trigonal Co-Ag-Al compound Co$_{3}$AgAl$_{4}$ in P3m1, No. 156, fixed Co$_{3}$CuAl$_{4}$ cell by PBEsol+SOC -> D(E) averaged from about 0.2 eV below to about 0.2 eV above E$_{F}$ 0.830 states/eV per atom, maximum local spin moment 1.316 Bohr magnetons, max. abs. orbital moment on a single atom 0.072 Bohr magnetons
α-PbO2-type germanium oxide, (010) biaxial strain, ε = -3% by rigid-ion Morse (force field) -> volume per atom 9.0 A^3/atom; vs experiment: unstrained GeO2 (P42/mnm): volume 9.23 Å³/atom (diffraction)
rhombohedral Al$_{2}$B$_{2}$GaSb$_{5}$ in R3m, No. 160, pressurized to 2 GPa by DFT-PBEsol -> volume per atom 23.7 A^3/atom
tetragonal Co-Pt compound CoPt$_{3}$ in P4/nmm, No. 129 by DFT-PBEsol -> polycrystalline shear wave velocity 2.065 km/s, Debye temperature derived from elastic moduli 287.4 K
orthorhombic CdMnSSe in Pmm2, No. 25, ferromagnetic (010) sheets with alternating magnetization by PBEsol+U+SOC (remark: doubtful: it includes the strain energy of another functional's geometry) -> total energy relative to the ferromagnetically initialized calculation 11.13 meV per Mn atom
tetragonal calcium lanthanum nitride (CaLaN) in P4/nmm, No. 129 by SCAN (remark: doubtful: it includes the strain energy of another functional's geometry) -> enthalpy of formation -0.85 eV per atom
Fe5Sn in P-3m1, -4.5% biaxial strain in the (0001) plane by DFT-PBEsol -> volume per atom 11.8 A^3/atom
rhombohedral ordered Hg$_{0.25}$Cd$_{0.75}$S in R3m, No. 160, fixed HgZn$_{3}$S$_{4}$ cell by DFT-PBEsol -> directionally averaged hole effective mass (harmonic mean) 0.237 m_0
tetragonal Ba-Pt-Sn-Bi compound Ba$_{2}$Pt$_{4}$Sn$_{3}$Bi in P$\bar{4}$m2, No. 115 by hybrid DFT (HSE06) -> D(E) averaged from about 0.2 eV below to about 0.2 eV above E$_{F}$ 0.452 states/eV per atom
triclinic Ge$_{5}$SiV$_{2}$W in P1, No. 1 by r2SCAN+rVV10 -> D(E) averaged from about 0.2 eV below to about 0.2 eV above E$_{F}$ 0.438 states/eV per atom
tetragonal Fe-Pt-Cd compound FePt$_{6}$Cd in P4/mmm, No. 123 by rSCAN -> D(E) averaged from about 0.2 eV below to about 0.2 eV above E$_{F}$ 0.691 states/eV per atom, spin polarization P close to the Fermi level 3.86 %, maximum local spin moment 3.468 Bohr magnetons
monoclinic BaMg$_{2}$O$_{7}$Si$_{2}$ in C2/c, No. 15, uniaxially strained by +1% along [100] by r2SCAN+D3(BJ)-ATM+SOC -> volume per atom 13.1 A^3/atom; vs experiment: unstrained BaMg2O7Si2 (C2/c): volume 13.19 Å³/atom (diffraction)